Task: estimate the RPBE result for zinc blende indium monoantimonide.
Answer: longitudinal speed of sound 3.33 km/s, transverse speed of sound 1.91 km/s and Debye temperature 186 K
In the lab, it shows a longitudinal speed of sound of 3.7 km/s, a transverse speed of sound of 1.91 km/s (293 K) and a Debye temperature of 208 K (from elastic constants).

Task: estimate the SCAN result for rock salt lead monotelluride (#225).
Answer: longitudinal speed of sound 3.08 km/s, transverse speed of sound 1.80 km/s and Debye temperature 176 K
As measured, PbTe (Fm-3m) has a longitudinal speed of sound of 2900 m/s (NaCl type), a transverse speed of sound of 1.6 km/s (NaCl type) and a Debye temperature of 168 K (rocksalt, single crystal, calorimetric, thermal relaxation calorimetry).

Task: estimate the SCAN result for zinc blende carborundum.
Answer: longitudinal speed of sound 12.4 km/s, transverse speed of sound 7.95 km/s and Debye temperature 1184 K
As measured, it has a longitudinal speed of sound of 11.2 km/s (cubic) and a Debye temperature of 1200 K (3C, 300 K). As measured, SiC (phase not stated) has a transverse speed of sound of 7.57 km/s (typical polycrystalline ceramic, density 3.16 g/cm3).

Task: estimate the r²SCAN+rVV10 result for platinum diarsenide (PtAs2) (#205).
Answer: longitudinal speed of sound 5.25 km/s, transverse speed of sound 3.08 km/s and Debye temperature 387 K
As measured, PtAs2 (Pa-3) has a Debye temperature of 325 K (approximate).

Q: What does rVV10 give for half-Heusler niobium iron antimonide?
A: The longitudinal speed of sound is 5.61 km/s, the transverse speed of sound is 3.04 km/s and the Debye temperature is 383 K.
Experimentally, it has a Debye temperature of 375 K (polycrystal, calorimetric, C/T vs T² fit below 11 K).

Task: estimate the revPBE+D3 result for β-FeSe (P4/nmm).
Answer: longitudinal speed of sound 3.70 km/s, transverse speed of sound 2.26 km/s and Debye temperature 276 K
Experimentally, it has a Debye temperature of 223 K (in the orthorhombic phase below about 90 K, from the low-temperature heat capacity, on a single crystal).

Task: estimate the vdW-DF-cx result for hexagonal tungsten monocarbide.
Answer: longitudinal speed of sound 7.11 km/s, transverse speed of sound 4.31 km/s and Debye temperature 648 K
As measured, it has a longitudinal speed of sound of 6655 m/s, or 6.655 km/s, a transverse speed of sound of 3980 m/s, or 3.98 km/s and a Debye temperature of 493 K (calorimetric).

Task: estimate the r²SCAN+D4 result for W (Im-3m).
Answer: longitudinal speed of sound 5.32 km/s, transverse speed of sound 2.92 km/s and Debye temperature 386 K
Experimentally, W (Im-3m) has a longitudinal speed of sound of 5220 m/s (298 K, annealed), a transverse speed of sound of 2887 m/s (293 K, annealed) and a Debye temperature of 400 K (compiled low-temperature limit).

Q: What does SCAN give for hcp scandium?
A: The longitudinal speed of sound is 5.83 km/s, the transverse speed of sound is 3.36 km/s and the Debye temperature is 379 K.
As measured, it has a longitudinal speed of sound of 5.57 km/s, a transverse speed of sound of 3.07 km/s (polycrystal, transducer transit time) and a Debye temperature of 345.3 K.

Task: estimate the optB88-vdW result for spinel manganese thiochromite.
Answer: longitudinal speed of sound 5.83 km/s, transverse speed of sound 3.04 km/s and Debye temperature 384 K

Q: What does optB86b-vdW give for K4Si23 (#223)?
A: The longitudinal speed of sound is 7.68 km/s, the transverse speed of sound is 4.60 km/s and the Debye temperature is 556 K.
Measurements on it find a Debye temperature of 577 K (type-I clathrate).

Task: estimate the revTPSS result for AlNaGe (#129).
Answer: longitudinal speed of sound 4.69 km/s, transverse speed of sound 2.70 km/s and Debye temperature 322 K

Q: What does AM05 give for wurtzite zinc monoxide (#186)?
A: The longitudinal speed of sound is 5.87 km/s, the transverse speed of sound is 2.72 km/s and the Debye temperature is 400 K.
Experimentally, ZnO (P63mc) has a longitudinal speed of sound of 6.33 km/s, a transverse speed of sound of 2945 m/s (wurtzite) and a Debye temperature of 416 K (wurtzite, calorimetric, low-temperature limit).

Q: What does vdW-DF3-opt2 give for lead difluoride (PbF2) (#225)?
A: The longitudinal speed of sound is 3.66 km/s, the transverse speed of sound is 1.72 km/s and the Debye temperature is 222 K.
Experiment gives PbF2 (Fm-3m) a longitudinal speed of sound of 3.407 km/s (fluorite, 298 K, Hill average of single-crystal elastic constants, resonance), a transverse speed of sound of 1.7 km/s (fluorite, single crystal, 298 K, Hill average of single-crystal constants, resonance) and a Debye temperature of 218.8 K (fluorite, single crystal, 298 K, from elastic constants, from Hill average velocities, resonance).

Task: estimate the AM05 result for GdRh2Si2 (I4/mmm).
Answer: longitudinal speed of sound 5.86 km/s, transverse speed of sound 3.38 km/s and Debye temperature 442 K

Task: estimate the revPBE result for elemental thallium (Tl) (#194).
Answer: longitudinal speed of sound 1.68 km/s, transverse speed of sound 0.721 km/s and Debye temperature 74.1 K
In experiments on Tl (P63/mmc), the longitudinal speed of sound is 1.63 km/s (293 K), the transverse speed of sound is 480 m/s and the Debye temperature is 79 K (0 K, calorimetric, low-temperature limit).